| formula | symmetry | method | volume [Å³ per atom] | expt. |
|---|---|---|---|---|
| orthorhombic titanium monoselenide | Pnma | DFT-r2SCAN | 18 | volume = 17.56 Å³/atom (diffraction) |
| orthorhombic LiLaRhSi₂ | F222 | DFT-r2SCAN | 18 | - |
| hexagonal NpPd₃ | P6₃/mmc | MACE-MPA-0 (machine-learned potential) | 18 | NpPd3 (Pm-3m): volume = 17.17 Å³/atom (diffraction) |
| monoclinic Sr₄SbBr₅ | C2/m | DFT-HSE06 | 39 | - |
| trigonal Ba₃Fe₂PbO₉ | P3̄m1 | SevenNet-l3i5 (machine-learned potential) | 14 | - |
| SiC2N4 | Pn-3m | DFT-HSE06 | 21 | - |
| monoclinic Sn₄PtS₉Se | Cm | r²SCAN+D3(BJ) | 23 | - |
| rhombohedral Ru₃Ir₃Co | R3m | DFT-r2SCAN | 14 | - |